With GGA-PBEsol, we obtain for A15 V3Si (space group Pm-3n) a calculated band gap of 0.00 eV. When V3Si (Pm-3n) is measured, the band gap is 0 eV (a metal, no gap).